{"compound": "B2NP", "space_group": "P-6m2, #187", "method": "HSE06", "calculated direct band gap [eV]": 0.770}
{"compound": "GaAl3N4", "space_group": "P-43m", "system": "+1.6% biaxial strain in the (001) plane", "method": "PBE", "mean electronic dielectric constant ε∞": 4.900, "orientationally averaged refractive index in the long-wavelength limit": 2.214, "Δn (ne − no)": 0.000}
{"compound": "SnGe9", "space_group": "Imm2, #44", "system": "biaxially strained by -3% in the (100) plane", "method": "r2SCAN", "E_strain [meV per atom]": 23.09, "mean in-plane stress (negative in compression) [GPa]": -5.136}
{"compound": "B2 MgAg", "space_group": "Pm-3m", "system": "+3% biaxial strain in the (001) plane", "method": "TPSS", "atomic volume [Å³ per atom]": 18.7, "observed": "unstrained MgAg (Pm-3m): volume = 18.16 Å³/atom (diffraction)"}
{"compound": "InScY2N4", "space_group": "R3m, #160", "system": "biaxially strained by -1.2% in the (11-20) plane", "method": "PET-MAD-S 1.6+D3(BJ) (machine-learned potential)", "E_strain [meV per atom]": 4.319, "mean in-plane stress (negative in compression) [GPa]": -4.535}
{"compound": "MnLiKS2", "space_group": "I-4m2, #119", "method": "PET-OMat-S (machine-learned potential)", "remark": "not the ground state", "polycrystalline shear modulus in the Voigt-Reuss-Hill approximation [GPa]": 10.59, "VRH Young's modulus [GPa]": 28.17, "single-crystal elastic constant C11 [GPa]": 69.78, "single-crystal elastic constant C12 [GPa]": 11.24, "single-crystal elastic constant C13 [GPa]": 12.80, "single-crystal elastic constant C33 [GPa]": 41.82}
{"compound": "CsCuCl2", "space_group": "Cmcm", "method": "PET-MAD-S 1.6 (machine-learned potential)", "remark": "without LO-TO splitting", "highest optical phonon frequency at Γ [1/cm]": 262}
{"compound": "HgIn2As2Br2", "space_group": "C2", "method": "PBE", "heat of formation [eV/atom]": -0.34}
{"compound": "Zn2SSe", "space_group": "P3m1, #156", "system": "uniaxial strain ∥ [11-20]: +1%", "method": "HSE06@PBE", "calculated Eg [eV]": 2.35}
{"compound": "CdZnSSe", "space_group": "Pmc21", "method": "Stillinger-Weber (force field)", "atomic volume [Å³ per atom]": 23.7}
{"compound": "YVAs2", "space_group": "P4/mmm", "system": "+3% biaxial strain in the (001) plane", "method": "rSCAN", "magnetic moment per atom [Bohr magnetons per atom]": 0.00}
{"compound": "Al5P4As", "space_group": "Imm2, #44", "method": "SevenNet-l3i5 (machine-learned potential)", "heat of formation [eV/atom]": -0.62}